DFT results

Calculations on D03 Fe₃Ga (Fm3̄m) with r2SCAN+rVV10 yield an E_coh of 4.52 eV atom⁻¹. Calculations on stannite Cu₂ZnGeSe₄ (I4̄2m) (on the HSE06 structure) with DD-r2SCANH with spin-orbit coupling yield a calculated band gap Eg of 0.6 eV. Experiment gives Cu2ZnGeSe4 (tetragonal) a band gap of 1.63 eV. Calculations on Ni₂B (I4/mcm) with PBE+D3 yield a formation energy from the elements of -0.3 eV atom⁻¹. As measured, it has a formation enthalpy of -63.8 kJ/mol (tetragonal, 298 K). With HSE06+D3, we obtain for Rb₄Ge(P₂S₆)₂ (C2/c) a calculated smallest direct band-gap energy Eg,dir of 3.18 eV. Calculations on Cs2CuCl4 (Pnma) with optB88-vdW (remark: in its own antiferromagnetic order) yield a magnetic moment of 0.0 μB per atom. Experiment gives Cs2CuCl4 (I4/mmm) a saturation moment per atom of 0.1457 μB (along c, 2 K, magnetometry). With optB86b-vdW, we obtain for Pd(IO₃)₂ (Pbca) a lattice constant a of 5.767 Å, a cell length b of 5.977 Å and a c-axis length of 15.136 Å. Experiment gives Pd(IO3)2 (Pbca) a = 5.839, b = 6.037, c = 15.071 Å (293 K, diffraction, on the paper's own axes). With B3LYP, we obtain for spinel HgCr₂S₄ a calculated smallest direct band-gap energy Eg,dir of 1.50 eV. In the lab, HgCr2S4 (Fd-3m) shows an optical gap of 1.4 eV (spinel, 298 K). With HSE06+D3, we obtain for BeAl₆O₁₀ (P2₁/c) a mean atomic volume of 8 Å3/atom.